DFT results

HSE06 hybrid DFT run on Mg1 O2 Zn1 (C222, orthorhombic), with the lattice vectors of CdZnO2 finished: calculated band gap E_g = 3.07 eV [experiment: Mg1 O2 Zn1 (alloy, P63mc): band gap = 4.5 eV (film)]
DFT (PBEsol) run on BeCdGeS3O (P1), +1% biaxial strain in the (010) plane finished: frequency of the lowest Γ-point optical mode (negative values denote imaginary frequencies) = 83.44 cm-1, mean electronic dielectric constant ε_∞ = 5.909, zero-frequency electronic refractive index (directional average) = 2.431
HSE06 hybrid DFT run on 2H-BaNiO3 (P63/mmc, hexagonal), uniaxially strained by -3% along [0001] (remark: without LO-TO splitting) finished: highest optical phonon frequency at Γ = 691 cm-1
SevenNet-0 (machine-learned potential) run on Zr2Zn3Ga (Pmm2) finished: frequency of the lowest Γ-point optical mode (negative values denote imaginary frequencies) = 69.26 cm-1
PET-OMat-S (machine-learned potential) run on Ag1 Ga1 Mg2 Se4 (I-42m, tetragonal) finished: elastic stiffness constant C44 = 22.27 GPa, Poisson's ratio (Voigt–Reuss–Hill average) = 0.350, isotropic aggregate V_P = 3.967 km/s, aggregate shear-wave velocity V_S = 1.908 km/s, Debye temperature from elastic constants = 214.7 K
r2SCAN+rVV10 run on Cr1 F6 Y1 (Fm-3m, cubic) finished: formation enthalpy = -3.76 eV atom⁻¹
HISS run on CN (Pnnm), -3% biaxial strain in the (010) plane finished: frequency of the lowest Γ-point optical mode (negative values denote imaginary frequencies) = 366.2 cm-1
DFT (PBEsol) run on La1 Sn2 (I41/amd, tetragonal) finished: density of states N(E) averaged over approximately E_F ± 0.2 eV = 0.488 states/eV per atom
QSGW run on Mg3ZnO4 (Pm-3m), -1.5% uniaxial strain along [111] finished: calculated minimum direct energy gap = 7.250 eV
TPSS run on VN (P-62m) finished: density of states N(E) averaged over approximately E_F ± 0.2 eV = 0.308 states/eV per atom
DFT (PBEsol) run on Al5 As1 P1 Sb3 (R3m, rhombohedral) finished: aggregate shear-wave velocity V_S = 2.908 km/s, Debye temperature from elastic constants = 325.2 K
Stillinger-Weber (force field) run on Cd1 Hg3 Se1 Te3 (Amm2, orthorhombic) finished: mean atomic volume = 32.2 Å3/atom
MACE-MPA-0 (machine-learned potential) run on Ge1 Si3 Ta2 (Cm, monoclinic) finished: compression modulus = 166 GPa
HISS run on α-CaF2, +2% [110] uniaxial strain, lateral dimensions fixed finished: calculated minimum direct energy gap = 10.71 eV [experiment: unstrained CaF2 (fluorite, Fm-3m): smallest direct gap = 11.7 eV (single crystal, Γ15-Γ1 interband transition, above exciton peak, reflection spectra)]
HSE06 hybrid DFT run on Fe1 Ni1 Pd1 (I4mm, tetragonal) finished: elastic stiffness constant C44 = 32.37 GPa, highest spin moment of any atom = 3.449 μ_B
rSCAN run on Heusler TiRu2Sn (Fm-3m, cubic) finished: mean atomic volume = 15.3 Å3/atom
PET-OMat-S (machine-learned potential) run on P4 Pb3 (P-43m, cubic) finished: mean atomic volume = 28.2 Å3/atom
r2SCAN meta-GGA run on Al1 As3 B1 Ga1 In1 N1 (P1, triclinic) (remark: doubtful) finished: hole effective mass m_h* harmonically averaged over directions = 0.499 m₀
r2SCAN meta-GGA run on Nb2 O8 Pb3 (R-3m, rhombohedral) finished: mean atomic volume = 16.2 Å3/atom
r2SCAN meta-GGA run on Al5 As2 In1 N4 (R3, rhombohedral), +2.4% equibiaxial strain in (0001), other strain components zero finished: frequency of the lowest Γ-point optical mode (negative values denote imaginary frequencies) = 87.15 cm-1, mean electronic dielectric constant ε_∞ = 6.463, zero-frequency electronic refractive index (directional average) = 2.542
HSE06 hybrid DFT run on B4 W1 Zr1 (Immm, orthorhombic) finished: formation enthalpy = -0.61 eV atom⁻¹
RPA@PBEsol run on L12 Ni3Pd (remark: doubtful: it includes the strain energy of another functional's geometry) finished: formation enthalpy = -0.01 eV atom⁻¹
SOGGA run on Al2 In1 N5 Sc2 (R3m, rhombohedral) finished: electron effective mass m* = 0.44 m₀
PET-OMat-S (machine-learned potential) run on CsZnSbCl6 (P312) finished: elastic stiffness constant C44 = 5.04 GPa, Poisson's ratio (Voigt–Reuss–Hill average) = 0.340, isotropic aggregate V_P = 2.742 km/s, aggregate shear-wave velocity V_S = 1.349 km/s, Debye temperature from elastic constants = 138.2 K
evGW0@r2SCAN run on GaAl5PAs5 (P3m1), +2.4% biaxial strain in the (0001) plane, other dimensions held finished: calculated minimum direct energy gap = 2.074 eV
PET-MAD-S 1.6 (machine-learned potential) run on Ta1 Zn5 (P-62m, hexagonal) finished: mean atomic volume = 14.7 Å3/atom
DFT (PBEsol) run on As2 Cd1 Mg1 Rb2 (P-4m2, tetragonal) finished: hole effective mass m_h* harmonically averaged over directions = 0.456 m₀, G_H = 16.65 GPa, E_Hill = 41.04 GPa, elastic stiffness constant C11 = 64.30 GPa, elastic stiffness constant C12 = 9.51 GPa
EAM (force field) run on Al1 Cu1 Ni1 Zr1 (F-43m, cubic), (001) biaxial strain, ε = +1.5% finished: strain energy E_s = -0.105 meV/atom, mean biaxial stress (tension positive) = 0.032 GPa
DFT (PBEsol) run on K2 P1 Rb1 (Fm-3m, cubic) finished: Poisson's ratio (Voigt–Reuss–Hill average) = 0.271, isotropic aggregate V_P = 3.379 km/s, aggregate shear-wave velocity V_S = 1.893 km/s, Debye temperature from elastic constants = 199.9 K
HSE06 hybrid DFT run on Ba1 F1 S1 (C2/m, monoclinic) (remark: without LO-TO splitting) finished: highest optical phonon frequency at Γ = 513 cm-1
DFT-LDA run on S5 Te3 Ti4 (P3m1, trigonal) finished: mean atomic volume = 20.5 Å3/atom
DFT (PBEsol) run on Pb2ZnSnTe4 (R3m) finished: mean atomic volume = 30.0 Å3/atom